Calculated properties

Within PBEsol, a two-dimensional (2D) nanosheet of germanium selenide (uniaxially strained by +2.4% along a shortest lattice vector) (remark: without LO-TO splitting) is found to have a highest zone-center phonon frequency of 242 cm-1.
IrCo12Ga2Sn in P4/mmm was studied in PBE, where its lattice constant a equals 3.659 Å and its lattice constant c equals 14.28 Å.
β-germanium nitride ((0001)-plane biaxial strain: +0.5%) was studied in PBEsol, where its strain normal to the (0001) plane equals -0.240 %.
Ti<sub>2</sub>TaMoSi<sub>4</sub> in Pmm2 ((001)-plane biaxial strain: -1.5%) was studied in PET-OMAD-S (machine-learned potential), where its volume equals 14.5 Å³/atom.
Within HSE06@PBE, Ge<sub>3</sub>SiO<sub>8</sub> in P2/m (uniaxially strained by -0.8% along [001]) is found to have a computed band gap of 3.70 eV.
Within PBE+D3(BJ), epsilon-InSe in P-6m2 (-1% biaxial strain in the (0001) plane) is found to have a strain normal to the (0001) plane of 0.743 %.
Within r2SCAN, PbBi<sub>2</sub>RuO<sub>6</sub> in Pmm2 (under 12 GPa) is found to have a density of states within about 0.2 eV of the Fermi level of 0.266 states/eV per atom.
Within r2SCAN+rVV10, TiSnS<sub>3</sub>Se in P3m1 (remark: doubtful: it includes the strain energy of another functional's geometry) is found to have a formation energy of -0.99 eV/atom.
Within SevenNet-0 (machine-learned potential), Sr2ZrTiO6 in I4/m is found to have a volume of 13.3 Å³/atom.
MgLaAlO<sub>4</sub> in I4mm was studied in SevenNet-0 (machine-learned potential), where its lowest optical phonon at the zone centre (negative if imaginary) equals -288.1 cm⁻¹.
wurtzite boron phosphide was studied in PBE0@PBE, where its computed smallest direct gap equals 4.266 eV. Measurements on BP (F-43m) find a smallest direct gap of 4.25 eV (film, photo- and electroreflectance).
rutile-type silica (under 12 GPa) was studied in PBE, where its volume equals 7.7 Å³/atom. Experiment gives SiO2 (P42/mnm) at ambient pressure a volume of 7.76 Å³/atom (diffraction).
Within MS2, WSeTe in P-6m2 (remark: doubtful: it includes the strain energy of another functional's geometry) is found to have a formation energy of -0.31 eV/atom.
K2ReF4Cl2 in P4/mmm (at 4.5 GPa) was studied in PBE, where its change in volume equals -18.70 %.
TiWO<sub>5</sub> in Pmn2<sub>1</sub> ((001) biaxial strain, ε<sub>∥</sub> = +1.6%, ε<sub>⊥</sub> = 0) was studied in PBE, where its hole mass (harmonic mean over directions) equals 2.295 m_e, its energy relative to the unstrained cell equals 5.860 meV/atom and its mean in-plane stress, positive in tension equals 4.087 GPa.
lanthanum lutetium oxide in P3m1 was studied in MS2 (remark: doubtful: it includes the strain energy of another functional's geometry), where its formation energy equals -3.43 eV/atom.
Within PBEsol, BaTe3 in P-421m (-1.2% uniaxial strain along [100]) (remark: doubtful) is found to have a mean distance to the nearest neighbour of 3.133 Å and a shortest distance from Te to its first shell of neighbours of 2.990 Å.
Within PBEsol, Al3As2Sb in Imm2 (-2% biaxial strain in the (001) plane) (remark: doubtful) is found to have a static dielectric constant of 12.3.
iron(II) iodide in P-3m1 ((0001)-plane biaxial strain: -3%) was studied in LDA, where its net magnetic moment equals 0.00 μB/atom.
Within PBEsol, NbV<sub>3</sub>C<sub>2</sub>N<sub>2</sub> in Pmm2 (at the lattice parameters of NbW<sub>3</sub>C<sub>2</sub>N<sub>2</sub>) is found to have a computed band gap of 0.00 eV.
Within PBE, MgAg<sub>4</sub>Sn in F-43m is found to have a density of 7.878 g/cm³, a mean distance to the nearest neighbour of 2.931 Å, a lattice constant a of 7.854 Å and a mean distance from the Ag site to its 6 nearest neighbours of 2.777 Å.
HgZn<sub>5</sub>Te<sub>6</sub> in Cm ((100)-plane biaxial strain: -1%) was studied in PBEsol, where its mean electron effective mass equals 0.07 m_e.
YAlGa<sub>2</sub>N<sub>4</sub> in Pm was studied in PBE, where its density equals 4.971 g/cm³, its mean distance to the nearest neighbour equals 1.961 Å, its lattice constant a equals 5.349 Å, its lattice constant b equals 3.336 Å, its lattice constant c equals 5.829 Å and its β of the conventional cell equals 91.05 °.
L12 La<sub>3</sub>In was studied in RPBE, where its density of states within about 0.2 eV of the Fermi level equals 1.533 states/eV per atom.